Computed values

At the vdW-DF2 level, the PtPd2Au (11-20) surface (space group #12) (8.3 Å film) shows a calculated Eg of 0.00 eV.
According to HSE06 hybrid DFT, the Ra2Sn (111) surface (space group #225) (4.9 Å film) has a calculated Eg of 0.22 eV.
According to r2SCAN+D4, the La5GaSe4 (100) surface (space group #87) (4.8 Å film) has a calculated Eg of 0.00 eV.
At the HISS level, Cd2OS (space group #8) shows a calculated Eg of 1.70 eV.
At the HSE06 hybrid DFT level, the (11-20) surface of Sc2ZrN2 (space group R-3m) (9.6 Å film) shows a calculated Eg of 0.00 eV.
At the BEEF-vdW level, the KCNSe (010) surface (space group #14) (7.5 Å film) shows a calculated Eg of 3.39 eV.
According to HISS, the HgZn2S2Se (11-20) surface (space group #160) (5.9 Å film) has a calculated Eg of 3.03 eV.
At the r2SCAN meta-GGA level, the (11-20) surface of InAl3N2P2 (space group P3m1) (3.5 Å film) shows a calculated Eg of 2.10 eV.
According to revTPSS, Nb2WSi2 (space group #127) has a calculated Eg of 0.00 eV.
According to PBEsol+SOC, a (001) film of Ba2CoN2 (about 13 Å thick (on the ordered crystal's own axes), with O for the outermost N) has a calculated Eg of 0.00 eV.
At the HSE06 hybrid DFT level, the Pd6AlSn2 (10-10) surface (space group #189) (12.1 Å film) shows a calculated Eg of 0.00 eV.
According to r2SCAN meta-GGA, the Pb2SeTe (110) surface (space group #10) (3.8 Å film) has a calculated Eg of 0.62 eV. Measurements on bulk PbSe0.5Te0.5 (alloy, Fm-3m) find a band gap of 0.3 eV (300 K, optical gap).